CsKPdCl4 [Pmmm, no. 47] by r2SCAN (remark: without LO-TO splitting) -> highest zone-center phonon 320 cm-1
TaW2C2 [C2/m, no. 12] by PET-MAD-S 1.6 (machine-learned potential) -> highest zone-centre vibration of the computed cell 683.4 cm⁻¹
Ir2InPb [P4/mmm], on the lattice of Ir2InGa by MS2 (remark: doubtful) -> mean Fermi velocity 7.639 10⁵ m/s
TaW2Ga [P4/mmm, no. 123] by PBEsol -> density of states within about 0.2 eV of the Fermi level 0.695 states/eV per atom, mean Fermi velocity 3.604 10⁵ m/s, shear modulus (Hill average) 100.8 GPa, Young's modulus (Hill average) 265.6 GPa, elastic constant C11 321.7 GPa, elastic constant C12 206.0 GPa
Ti4GaGe [P-6m2], on the lattice of Ti4GaSn by LDA -> theoretical band gap 0.0 eV
RbI2 [I4/mmm, no. 139] by PET-OMAD-S (machine-learned potential) -> volume 47 Å³/atom
NaCl2 [I4/mmm, no. 139] by rev-vdW-DF2 -> volume 27 Å³/atom
Ta3Nb4 [I4/mmm, no. 139], -2.4% (001) biaxial strain by MS-B86bl -> volume 17 Å³/atom
ordered Si0.5Ge0.5 [Amm2, no. 38] by PET-MAD-S 1.6 (machine-learned potential) (remark: without LO-TO splitting) -> highest zone-center phonon 474 cm-1 [observed: Si0.5Ge0.5 (diamond-type random alloy, Fd-3m): highest zone-centre phonon 490 cm⁻¹ (film, 300 K, Raman scattering)]
BaNa2Mg [Fm-3m, no. 225] by PBEsol -> volume 36 Å³/atom
Cu3AlNi2 [P3m1, no. 156] by r2SCAN -> volume 12 Å³/atom
CaAl2Te4 [I422, no. 97] by PBEsol -> electron effective mass 0.26 m_e
BaCuAlSi2 [I-4m2, no. 119] by PET-OMat-S (machine-learned potential) -> volume 20 Å³/atom
GaSiCN [P3m1, no. 156] by PBEsol -> formation energy -0.5 eV/atom
FeScF6 [R-3] by MACE-MPA-0 (machine-learned potential) -> volume 15 Å³/atom
InGa3As3Sb [Pm] by PET-OMat-S (machine-learned potential) -> formation energy -0.2 eV/atom
Mg3PtGa3Ge2 [P-62m, no. 189] by PET-OMAD-S (machine-learned potential) (remark: without LO-TO splitting) -> highest zone-center phonon 231 cm-1
NbO [Pm-3m, no. 221], +2% (110) biaxial strain by HSEsol+SOC -> volume 12 Å³/atom [observed: unstrained NbO (Pm-3m): volume 12.44 Å³/atom (diffraction)]
Hf2Si [I4/mcm, no. 140], (001) biaxial strain, ε_∥ = +2.4%, ε_⊥ = 0 by HSE06 -> theoretical band gap 0.0 eV
Pt10PdAu [C2/m] by r2SCAN -> density of states within about 0.4 eV of the Fermi level 1.348 states/eV per atom, shear modulus (Hill average) 53.21 GPa, Young's modulus (Hill average) 149.2 GPa, highest zone-centre vibration of the computed cell 200.5 cm⁻¹, energy of mixing from Pt5Pd and Pt5Au in the Cmmm structure 3.749 meV/atom, Poisson's ratio (Hill average) 0.402
ordered Mg0.5Zn0.5O [Pmmn, no. 59] by r2SCAN -> lattice constant a 3.003 Å, lattice constant b 4.232 Å, lattice constant c 5.989 Å, density 5.310 g/cm³, mean distance to the nearest neighbour 2.100 Å, shortest distance from O to its first shell of neighbours 2.095 Å
TaNb2C2 [Immm] by PBEsol -> lowest optical phonon at the zone centre (negative if imaginary) 158.2 cm⁻¹, electron-phonon coupling constant λ 0.287, electrons' mean free path at 300 K 9.772 nm
Ta2V5 [I4/mmm, no. 139] by r2SCAN+D3(BJ)-ATM -> formation energy 0.0 eV/atom
LaAgAu2 [I4/mmm], on the lattice of LaRhAu2 by r2SCAN+SOC -> density of states within about 0.2 eV of the Fermi level 0.612 states/eV per atom, mean Fermi velocity 4.606 10⁵ m/s
tetragonal scheelite BiVO4 [I41/a] by HSEsol -> theoretical band gap 3.3 eV
Ti3TaAl2N2 [P3m1, no. 156] by HISS+SOC -> theoretical band gap 0.0 eV
BaLaS2F [P4/nmm] by optPBE-vdW -> lowest optical phonon at the zone centre (negative if imaginary) 12.10 cm⁻¹
SrAgO2 [C2/m, no. 12] by PBEsol -> volume 15 Å³/atom
ordered MgSiP0.5Sb0.5As [C2, no. 5], -3% (001) biaxial strain by r2SCAN (remark: doubtful) -> static dielectric constant 11
La2B [R-3m] by HSE06 -> formation energy 0.1 eV/atom
PbCd3Se3Te [Pmm2, no. 25], +1.5% (010) biaxial strain by rev-vdW-DF2 -> theoretical smallest direct gap 1.510 eV
LuLaC2 [R-3m, no. 166] by WC -> density of states within about 0.2 eV of the Fermi level 1.257 states/eV per atom